Computed values

Compound; Symmetry; Case; Method; Remark; Result; expt.
Ta2O5; Pmmn; uniaxial ε_[001] = +3%, ε⊥ = 0; GLLB-SC; -; hole mass (harmonic mean over directions) 2.526 m_e; -
CuSbS2; C2/c; -; DFT (r2SCAN); -; mean electron mass 0.65 electron masses; -
Cu3Au-type MnNi3; -; -; MEAM (force field); -; volume 11.3 Å³ per atom; volume 11.60 Å³/atom (diffraction)
PtAgCu2; P2/m; under biaxial strain of +2% in the (001) plane, other dimensions fixed; DFT-PBEsol; -; "density of states within about 0.2 eV of the Fermi level 0.341 states/eV per atom; mean Fermi velocity 7.408 10⁵ m/s; energy relative to the unstrained cell 12.96 meV/atom; mean in-plane stress, positive in tension 7.182 GPa"; -
In4AsSb3; P-4m2; -; DFT-PBE; -; "lattice constant a 4.630 Å; lattice constant c 12.98 Å; density 5.368 g/cm³; mean distance to the nearest neighbour 2.812 Å; shortest distance from In to its first shell of neighbours 2.738 Å; longest distance from In to its first shell of neighbours 2.860 Å"; -
Ag2In; P63/mmc; -; DFT-PBE; -; volume 19.6 Å³ per atom; -
Al4C2Sn; R3m; -; DFT-PBE; -; energy of formation 0.08 eV per atom; -
GeSiO4; Pc; +3% biaxial strain in the (001) plane; PBE0@PBE; -; computed band gap 7.32 eV; -
rock salt TiC; -; -; DFT (r2SCAN); -; computed band gap 0.00 eV; -
ZnAl2O4; I4/mmm; -; MACE-MPA-0 (machine-learned potential); -; volume 11.0 Å³ per atom; ZnAl2O4 (Fd-3m): volume 9.44 Å³/atom (diffraction)
ZrHfSiO6; P2; -; DFT (r2SCAN); -; computed band gap 5.18 eV; -
SiGe3; P-4m2; (001) biaxial strain, ε = +3.6%; DFT-PBE; -; "energy relative to the unstrained cell 21.37 meV/atom; mean in-plane stress, positive in tension 3.902 GPa"; -
PbLa2TiO6; R-3; external pressure of 4.5 GPa; PET-MAD-S 1.6+D3(BJ) (machine-learned potential); -; volume 14.1 Å³ per atom; -
RbV2O5; Pmmn; -; MACE-MPA-0 (machine-learned potential); without LO-TO splitting; top optical phonon 973 cm⁻¹; -
NaZn2Ge2; I4/mmm; [001] axis strained uniaxially by +2%; DFT-PBEsol; without LO-TO splitting; top optical phonon 239 cm⁻¹; -
Hf3Ti2Ga3; P63/mcm; (0001) biaxial strain, ε = +2.4%; revPBE; -; computed band gap 0.00 eV; -
WMoS2Se2; P3m1; (0001) biaxial strain, ε = +1%; DFT (LDA); -; hole mass (harmonic mean over directions) 0.672 m_e; -
CdI2; -; 2D slab, under an in-plane biaxial strain of +1.6%; PBE+D3; -; computed smallest direct gap 2.667 eV; -
Hg3Zn3P4; P-43m; -; revPBE; -; computed band gap 0.00 eV; -
Sn2HfTiO6; I4mm; -; DFT-PBE; doubtful: it includes the strain energy of another functional's geometry; energy of formation -2.37 eV per atom; -
Au3Ag5; Pm; -; EAM (force field); without LO-TO splitting; top optical phonon 162 cm⁻¹; -
Mg2Zn3S5; R3m; (0001) biaxial strain, ε = -3%; DFT-PBEsol; -; mean electron mass 0.20 electron masses; -
AgCuSn2; P4mm; -; PET-OMat-S (machine-learned potential); doubtful: it includes the strain energy of another functional's geometry; energy of formation 0.07 eV per atom; -
Ge7Si; Amm2; -; MACE-MPA-0 (machine-learned potential); -; volume 22.9 Å³ per atom; -
Co2PdNi4; R-3m; (0001) biaxial strain, ε = -1.2%; PET-OMat-S (machine-learned potential); -; volume 11.4 Å³ per atom; -
AgAl5; Pmmn; at 1.5 GPa; DFT-PBEsol; -; "lattice constant a 2.889 Å; lattice constant b 14.27 Å; lattice constant c 4.710 Å; density 4.152 g/cm³; mean distance to the nearest neighbour 2.754 Å; mean distance from the Ag site to its 12 nearest neighbours 2.840 Å"; -
fluorite-type SiO2; Fm-3m; -; DFT-PBEsol; -; volume 7.8 Å³ per atom; SiO2 (P3221): volume 12.55 Å³/atom (diffraction)
Pt2CuAl; P4/mmm; [001] axis strained uniaxially by +2.4%; r2SCAN+rVV10; -; density of states within about 0.2 eV of the Fermi level 0.208 states/eV per atom; -
KLaHf2O6; P4/mmm; -; DFT-PBE; -; "lattice constant a 4.127 Å; lattice constant c 8.331 Å; density 7.382 g/cm³; mean distance to the nearest neighbour 2.230 Å"; -
ZrTi2N3; P-3m1; -; PET-MAD-S 1.6 (machine-learned potential); -; volume 10.4 Å³ per atom; -
GeSb2S4; R3m; [0001] axis strained uniaxially by -1%; r2SCAN+rVV10; doubtful: the gap is so narrow that the bands may be inverted; mean electron mass 0.32 electron masses; -
In4Ga4SSe7; Pm; -; PBE+D3(BJ); -; mean electron mass 0.09 electron masses; -